Benchmark for CrSBr (Pmmn)

Debye temperature
- expt.: 245 K (single crystal, calorimetric, T^3 term of specific heat)
- calculated, r²SCAN+rVV10: 293 K